crystal  symmetry  system  theory  result  experimental value
InAlPBi  R3m, rhombohedral  -4.5% biaxial strain in the (0001) plane, other dimensions held  LDA  density of states N(E) averaged over approximately E$_F$ ± 0.2 eV 0.019 states/eV per atom; E(ε) − E(0) 54.50 meV per atom; avg. in-plane stress (+ = tension) -7.771 GPa  -
Cu2ZnSnS4  I-4  -0.8% biaxial strain in the (001) plane  PET-OMat-S (machine-learned potential)  E(ε) − E(0) 0.633 meV per atom; avg. in-plane stress (+ = tension) -0.626 GPa  -
HfWN  Cm, monoclinic  +3.38% shear strain between [100] and [001]  PET-MAD-S 1.6 (machine-learned potential)  E(ε) − E(0) 6.457 meV per atom; shear component of the stress tensor 4.722 GPa  -
hcp Cd  -  +2.25% uniaxial strain along [11-20]  PET-MAD-S 1.6 (machine-learned potential)  average volume per atom 22.2 A^3/atom  unstrained Cd (P63/mmc): volume = 21.59 Å³/atom (diffraction)